## Sr2HfGeO6 (Fm-3m)
PBE results
formation enthalpy: -2.8 eV atom⁻¹

## Rb3K3Ag2O2 (P4mm)
PBE results
formation enthalpy: -0.6 eV atom⁻¹

## ZrTiCr2N4 (P2/m)
WC results
remark: doubtful: it includes the strain energy of another functional's geometry
formation enthalpy: -1.4 eV atom⁻¹

## NaCr3Al4O12 (R-3)
PBE+U results
formation enthalpy: -2.6 eV atom⁻¹

## TaWIr2 (P4/mmm)
PBEsol results
formation enthalpy: -0.4 eV atom⁻¹

## InGaAl2P3As (Amm2), Amm2 order with 100% unlike pairs
r²SCAN results
remark: doubtful: it includes the strain energy of another functional's geometry
formation enthalpy: -0.6 eV atom⁻¹

## Y2AlAs3 (P-6m2)
PBEsol results
formation enthalpy: -0.9 eV atom⁻¹

## cubic SbNa3
r²SCAN results
formation enthalpy: -0.6 eV atom⁻¹
observed: SbNa3 (P63/mmc): formation enthalpy -197.5 kJ/mol (298 K)

## Ga4O3 (P21/m)
LDA results
formation enthalpy: -1.2 eV atom⁻¹

## InS (P63mc)
PBEsol results
formation enthalpy: -0.3 eV atom⁻¹
observed: InS (Pnnm): formation enthalpy -33 kcal/mol, or -0.716 eV/atom (298 K)

## ZrWTi2Si4 (Pmm2)
r²SCAN results
formation enthalpy: -0.4 eV atom⁻¹

## In2Ge2O7 (Fd-3m)
MACE-MPA-0 (machine-learned potential) results
formation enthalpy: -1.8 eV atom⁻¹

## CuIn3 (P63/mmc)
PBE results
remark: doubtful: it includes the strain energy of another functional's geometry
formation enthalpy: 0.2 eV atom⁻¹

## TaWMo2S8 (P3m1)
rev-vdW-DF2 results
formation enthalpy: -1.0 eV atom⁻¹

## ZrGeSi2O8 (P3)
r²SCAN results
formation enthalpy: -2.8 eV atom⁻¹

## LaTiO2Te (P4/mmm)
r2SCAN+rVV10 results
remark: doubtful: it includes the strain energy of another functional's geometry
formation enthalpy: -2.1 eV atom⁻¹

## HfCuAl (F-43m)
optB88-vdW results
formation enthalpy: -0.3 eV atom⁻¹

## Pb2FeMoO6 (C2/m)
PBE+U results
formation enthalpy: -1.7 eV atom⁻¹

## Ru2Pd2Si3Ge (Pm)
MS2 results
remark: doubtful: it includes the strain energy of another functional's geometry
formation enthalpy: -0.5 eV atom⁻¹

## WPtSe4 (P2/m)
rVV10 results
formation enthalpy: -0.2 eV atom⁻¹

## RbCu4S3 (P4/mmm)
PBEsol results
formation enthalpy: -0.5 eV atom⁻¹

## Na2FBr (Pmmn)
PBE results
formation enthalpy: -2.1 eV atom⁻¹

## CuAsSe2 (I-42d)
PBEsol results
formation enthalpy: 0.0 eV atom⁻¹
observed: CuAsSe2 (phase not stated): formation enthalpy -73.8 kJ/mol (298 K, EMF)

## FeMnNiPt (P4/mmm)
PBEsol results
formation enthalpy: -0.1 eV atom⁻¹

## Ti2GeSi (P4/mmm)
MACE-MPA-0 (machine-learned potential) results
formation enthalpy: -0.5 eV atom⁻¹

## hexagonal Li3P (P63/mmc)
PBE results
formation enthalpy: -0.7 eV atom⁻¹

## LaNbO4 (P2/c)
PBE results
remark: doubtful: it includes the strain energy of another functional's geometry
formation enthalpy: -3.1 eV atom⁻¹

## RuCoNi2B4 (Pm)
PBEsol results
remark: doubtful: it includes the strain energy of another functional's geometry
formation enthalpy: -0.3 eV atom⁻¹

## SiO2 (P6222)
PBEsol results
formation enthalpy: -2.7 eV atom⁻¹
observed: SiO2 (quartz, P3121): formation enthalpy -914.4 kJ/mol (298 K)

## Ga5N4As (I-4m2)
AM05 results
formation enthalpy: -0.4 eV atom⁻¹

## petedunnite (CaZnSi2O6) (C2/c)
PBE results
remark: doubtful: it includes the strain energy of another functional's geometry
formation enthalpy: -2.5 eV atom⁻¹

## NaLiCl2 (R-3m)
LAK results
formation enthalpy: -2.1 eV atom⁻¹